Ni2AuSn in Pm-3m by LDA -> density of states within about 0.4 eV of the Fermi energy 0.577 states/eV per atom
RuCuAl2 in P4mm by MACE-MPA-0 (machine-learned potential) -> heat of formation -0.50 eV atom⁻¹
SnGe2SiO8 in Immm, +4.5% uniaxial strain along [001] by SevenNet-0 (machine-learned potential) -> elastic strain energy 18.09 meV per atom, tension-positive uniaxial stress 12.05 GPa
ordered Hf0.5Zr0.5O2 in Pmmn, +1% uniaxial strain along [100] by GW (G0W0 from PBE) -> calculated VBM–CBM gap 5.82 eV
MoWS3Se in Pm by PBEsol -> calculated VBM–CBM gap 0.86 eV
AuInH4 in Cmmm, at 4.5 GPa by PBE+D3(BJ) (remark: doubtful: the k-mesh, or the interpolation on it, may be too coarse) -> density of states within about 0.2 eV of the Fermi energy 0.123 states/eV per atom
Ga6Al2TeSe7 in P3m1 by PBEsol+D3(BJ) (remark: doubtful) -> effective mass of electrons 0.42 m₀
ordered Si0.25Ge0.75 in P3m1, +1.5% biaxial strain in the (0001) plane, other dimensions held by PBE -> elastic strain energy 5.447 meV per atom, average in-plane stress (σxx + σyy)/2 (tensile > 0) 2.412 GPa
CuBiSCl2 in Cmcm by r2SCAN+D3(BJ) -> calculated VBM–CBM gap 0.80 eV [experiment: band gap = 1.25 eV (orthorhombic Cmcm, powder, UV-vis-NIR diffuse reflectance)]
Na6MgO4 in P63mc by r2SCAN -> calculated VBM–CBM gap 2.66 eV
PbSi9 in R3m, at 4 GPa by PBE -> calculated VBM–CBM gap 0.00 eV
RuSi (ruthenium monosilicide) in P-6m2 by PBEsol -> heat of formation -0.55 eV atom⁻¹ [experiment: RuSi (phase not stated): formation enthalpy = -67 kJ/mol (298 K)]